Simulation summary

r²SCAN+D3(BJ) run on CdHg2S2Se (Cmc21) (remark: doubtful: the gap is so narrow that the bands may be inverted) finished: directionally averaged hole effective mass (harmonic mean) = 0.126 m0
PBEsol run on K5AuBr4 (C2/m), on the lattice of K5AuCl4 (remark: without LO-TO splitting) finished: ω_max(Γ) = 158 cm^-1
PBEsol run on LiFeF6 (P312) finished: cell volume per atom = 11.2 A^3/atom
B1WC run on B3PAsSb (Imm2), at 9 gigapascals finished: theoretical band-gap energy = 1.28 eV
TASK run on CaIn2O4 (Cmcm) finished: theoretical band-gap energy = 3.29 eV; vs experiment: CaIn2O4 (orthorhombic, Pnma): band gap 3.88 eV (powder, diffuse reflectance)
SevenNet-0+D3(BJ) (machine-learned potential) run on KCdSbCl6 (P312), biaxial ε_∥ = -3%, (0001) plane finished: minimum optical phonon frequency ω_min at the Γ point (imaginary modes negative) = 22.78 cm^-1
r²SCAN+rVV10 run on Sc9NiPd2 (Immm) finished: cell volume per atom = 20.5 A^3/atom
MACE-MPA-0 (machine-learned potential) run on HfRuRh2B (P4/mmm) finished: minimum optical phonon frequency ω_min at the Γ point (imaginary modes negative) = 111.9 cm^-1
HSE06 run on Li2Pb (Cmcm) finished: theoretical band-gap energy = 0.00 eV
r2SCAN run on MoAlN2 (P3m1) finished: ΔH_f = -0.75 eV/atom
HSE06+D3 run on CdI2-type HfSe2, +0.8% uniaxial strain parallel to [1-100] finished: cell volume per atom = 25.7 A^3/atom
PBEsol run on Ir4PdAuZn6 (I4/mmm) finished: near-Fermi-level density of states (DOS, window half-width ≈ 0.4 eV) = 0.495 states/eV per atom
r²SCAN+SOC run on CaAg3Si (I4mm) finished: ΔH_f = -0.17 eV/atom
MACE-MPA-0+D3(BJ) (machine-learned potential) run on LiNbOsSn (F-43m) (remark: without LO-TO splitting) finished: ω_max(Γ) = 408 cm^-1
PET-OMAD-S+D3(BJ) (machine-learned potential) run on LuInN2 (I41/amd) finished: minimum optical phonon frequency ω_min at the Γ point (imaginary modes negative) = 135.2 cm^-1, mean κ_lat (T = 300 K) = 6.154 W/(m K), lattice thermal conductivity perpendicular to the c axis at 300 K = 5.665 W/(m K), κ_L along the c axis at 300 K = 7.133 W/(m K), average lattice thermal conductivity of the isotopically pure crystal at 300 K = 6.159 W/(m K)
vdW-DF-cx run on Zr3Te2S2Se2 (Cm) finished: near-Fermi-level density of states (DOS, window half-width ≈ 0.4 eV) = 0.236 states/eV per atom